Simulation summary

TiMoCAs (P-6m2) was studied in r2SCAN meta-GGA, where its near-Fermi-level density of states (DOS, window half-width ≈ 0.2 eV) equals 0.385 states/eV per atom.
NiAu2Zn (I-4m2) was studied in r²SCAN+rVV10, where its average volume per atom equals 14.6 Å³ per atom.
Within HSE06 hybrid DFT, epsilon-Ag3Sn (Pmmn) (+1.5% uniaxial strain along [010], other dimensions held) is found to have a near-Fermi-level density of states (DOS, window half-width ≈ 0.2 eV) of 0.213 states/eV per atom, a ΔE vs. the undeformed cell of 1.515 meV per atom and a tension-positive uniaxial stress of 1.682 GPa.
Within r2SCAN meta-GGA, La4N3 (Pm-3m) (on the lattice of Y4N3) is found to have a mean distance to the closest neighbouring atom of 2.450 Å and an average first-shell bond length around the La site of 2.450 Å.
lithium zinc nitride (LiZnN) (F-43m) (-0.5% uniaxial strain along [111]) was studied in SCAN, where its average volume per atom equals 9.6 Å³ per atom. When unstrained LiZnN (F-43m) is measured, the volume is 9.67 Å³/atom (diffraction).
Within r²SCAN+SOC, TiGaAs (P4/nmm) is found to have an average volume per atom of 16.8 Å³ per atom.
MgMoRh2 (P4/mmm) was studied in DFT (PBEsol), where its near-Fermi-level density of states (DOS, window half-width ≈ 0.2 eV) equals 0.698 states/eV per atom, its G_Hill equals 98.91 GPa, its aggregate Young's modulus Y (VRH) equals 250.7 GPa, its stiffness matrix element C11 equals 358.5 GPa, its stiffness matrix element C12 equals 85.45 GPa and its stiffness matrix element C13 equals 132.4 GPa.
Within r2SCAN meta-GGA, Ag3SbS2Te2 (C2) is found to have a unit cell dimension a of 13.39 Å, a b-axis length of 6.069 Å, a c lattice constant of 6.151 Å, a ρ of 5.634 g/cc, a mean distance to the closest neighbouring atom of 2.552 Å and a lattice parameter β (conventional cell) of 115.6 deg.
half-Heusler TaFeSb (F-43m) (+1.6% biaxial strain in the (111) plane) was studied in PET-OMat-S (machine-learned potential), where its average volume per atom equals 17.9 Å³ per atom.
Ca2Au3Ga (Pmm2) (on the lattice of Ba2Au3Ga) was studied in DFT (PBEsol) (remark: without LO-TO splitting), where its ω_max(Γ) equals 159 1/cm.
Within r2SCAN meta-GGA, MgB2SeS3 (Cm) (+1.5% biaxial strain in the (100) plane) is found to have a ΔE vs. the undeformed cell of 3.027 meV per atom and a mean in-plane stress (negative in compression) of 1.753 GPa.
Within r2SCAN meta-GGA, AlInGa2P3As (Cm) is found to have a formation energy from the elements of -0.51 eV per atom.
MgYZr2C (P4/mmm) was studied in DFT (PBEsol), where its formation energy from the elements equals -0.29 eV per atom.
Within DFT (PBEsol), ScZrIr2 (Fm-3m) is found to have a wavenumber of the lowest-lying optical phonon at the Brillouin zone centre (negative if imaginary) of 91.99 1/cm.
Within DD-r²SCANH, gamma-gallium monoselenide (-2% uniaxial strain along [1-100]) is found to have a theoretical min. direct gap of 2.425 eV. Experiment gives unstrained GaSe (R3m) a band gap of 2.0 eV.
TiMnRu2 (P4/mmm) was studied in r2SCAN meta-GGA, where its theoretical energy band gap equals 0.00 eV.
Within SevenNet-0 (machine-learned potential), LuCo4Ga (F-43m) is found to have an average volume per atom of 13.5 Å³ per atom.
Ba3SrTaNbSe9 (P3m1) was studied in r2SCAN meta-GGA, where its average electron effective mass equals 0.31 m0.
Au2In2Sb (P-3m1) (-1.5% uniaxial strain along [11-20]) was studied in HSE06 hybrid DFT (remark: doubtful: the k-mesh, or the interpolation on it, may be too coarse), where its ΔE vs. the undeformed cell equals -0.970 meV per atom and its tension-positive uniaxial stress equals 0.511 GPa.
Cs2Be2Br3Cl3 (P1) was studied in r2SCAN meta-GGA (remark: doubtful), where its hole effective mass (harmonic mean over directions) equals 4.616 m0.
Within DFT (PBEsol), CaCuBiTe3 (P21/m) is found to have a ρ of 6.590 g/cc, a mean distance to the closest neighbouring atom of 2.881 Å, a unit cell dimension a of 8.935 Å, a b-axis length of 4.246 Å, a c lattice constant of 9.382 Å and a lattice parameter β (conventional cell) of 100.1 deg.
Ag2CuZn (P4mm) (on the lattice of Ir2CuZn) was studied in DFT (PBEsol) (remark: doubtful), where its average electron speed at the Fermi level equals 10.65 10⁵ m/s.
Within PBEsol+DMFT, LaRhNiZn (R3m) is found to have a theoretical energy band gap of 0.00 eV.
Within HSE06+BSE, tin(IV) hydride (SnH4) (C2/c) (at 3 GPa) is found to have a refractive index n at 589 nm with electron-hole interaction of 2.159.
LaGaF6 (R-3) (on the lattice of LaRhF6) was studied in DFT-LDA, where its theoretical energy band gap equals 6.53 eV.
WHf3Se8 (P-6m2) (on the lattice of WHf3S8) was studied in rVV10, where its near-Fermi-level density of states (DOS, window half-width ≈ 0.4 eV) equals 0.269 states/eV per atom.
Ga5P2As2Sb (R3m) (at 6 GPa) was studied in PET-OMat-S+D3(BJ) (machine-learned potential) (remark: without LO-TO splitting), where its ω_max(Γ) equals 391 1/cm.
KNaZn2P2 (P-3m1) was studied in PET-OMAD-S+D3(BJ) (machine-learned potential), where its average volume per atom equals 20.3 Å³ per atom.
niobium(IV) oxide (NbO2) (Pa-3) was studied in HSE06 hybrid DFT, where its wavenumber of the lowest-lying optical phonon at the Brillouin zone centre (negative if imaginary) equals -197.4 1/cm.
LaPtNiGa (R3m) was studied in PET-OMat-S (machine-learned potential), where its bulk modulus B0 equals 86 GPa.
Pb4SeTe3 (P4/mmm) was studied in HISS, where its wavenumber of the lowest-lying optical phonon at the Brillouin zone centre (negative if imaginary) equals -56.34 1/cm.
MgPb2Sn3Te6 (C2/m) was studied in PET-OMat-S (machine-learned potential), where its G_Hill equals 19.68 GPa, its aggregate Young's modulus Y (VRH) equals 50.08 GPa, its Hill-averaged Poisson ratio equals 0.272, its longitudinal sound velocity vl (polycrystalline) equals 3.097 km/s, its vt (polycrystal) equals 1.733 km/s and its elastic Debye temperature θD equals 179.1 K.